DFT results

1. Ni<sub>2</sub>Pt<sub>4</sub>CoFe (space group Pmmm), m/n superlattice, m = 2, n = 2: GGA-PBEsol net magnetic moment 0.93 μB/atom
2. VTe<sub>2</sub>, freestanding sheet, bilayer, 180° twist, Te on top of Te: PBE+D3(BJ) net magnetic moment 0.23 μB/atom
3. FeMnNi<sub>2</sub> (space group P-6m2), m/n superlattice, m = 2, n = 2: WC net magnetic moment 0.71 μB/atom
4. VSSe, freestanding sheet, double layer, interlayer rotation 180°, Se at the V top site: DFT-LDA net magnetic moment 0.00 μB/atom
5. L10 NiPd (space group P4/mmm), 1 + 1 superlattice: GGA-PBE net magnetic moment 0.53 μB/atom
6. VGeSe4 (space group P-3m1), 1 + 1 superlattice: r2SCAN+rVV10 net magnetic moment 0.18 μB/atom
7. BaSrMnWO6 (space group F-43m), 1/1 superlattice: r²SCAN net magnetic moment 0.50 μB/atom
8. PtVNi (space group P4/nmm), m/n superlattice, m = 1, n = 1: RPBE net magnetic moment 0.28 μB/atom
9. Fe<sub>4</sub>RuPd (space group Cmmm), m/n superlattice, m = 1, n = 1: RPBE net magnetic moment 1.94 μB/atom
10. VAsBr, freestanding sheet, double layer, 180° relative rotation, As facing a hollow of the other layer: PBE+D3(BJ) net magnetic moment 0.25 μB/atom
11. Fe2CoNiB4 (space group Pmm2), 1 + 1 superlattice: GGA-PBE net magnetic moment 0.18 μB/atom
12. Co2GeSi (space group Pmn21): GGA-PBE net magnetic moment 0.16 μB/atom
13. TaPrTe (space group P4/nmm): GGA-PBEsol net magnetic moment 0.75 μB/atom
14. Ta<sub>2</sub>Co (space group Fm-3m): GGA-PBEsol net magnetic moment 0.26 μB/atom
15. NiCrAs (space group Pmm2): MS2 net magnetic moment 0.94 μB/atom; vs experiment: NiCrAs (P-62m): saturation moment per atom 0.3713 μB (powder, 4.2 K, SQUID magnetometry)
16. MnCoPtNi (space group P4/mmm): GGA-PBEsol net magnetic moment 1.31 μB/atom
17. InAlCu<sub>2</sub>Co<sub>2</sub> (space group P3m1), m/n superlattice, m = 1, n = 1: SCAN net magnetic moment 0.58 μB/atom
18. CoRu<sub>2</sub>Mo (space group P-6m2): r²SCAN net magnetic moment 0.00 μB/atom
19. VTeSe, sheet, two layers, turned 180°, Se over a hollow: GGA-PBE net magnetic moment 0.29 μB/atom
20. NiFe<sub>2</sub>Mn (space group Pmmm): MS2 net magnetic moment 2.24 μB/atom
21. InAlCd<sub>2</sub>Cu<sub>2</sub>Mn<sub>2</sub> (space group P4mm), m/n superlattice, m = 1, n = 1: r²SCAN net magnetic moment 0.85 μB/atom
22. NiClBr, freestanding sheet, bilayer, 180° twist, Cl on top of Cl: DFT-LDA net magnetic moment 0.67 μB/atom
23. RuMnO<sub>3</sub> (space group R3c): r²SCAN (remark: doubtful) net magnetic moment 0.60 μB/atom
24. Pd2Fe2CoPtNi2 (space group Pmmm), 2 + 2 superlattice: GGA-PBEsol net magnetic moment 1.30 μB/atom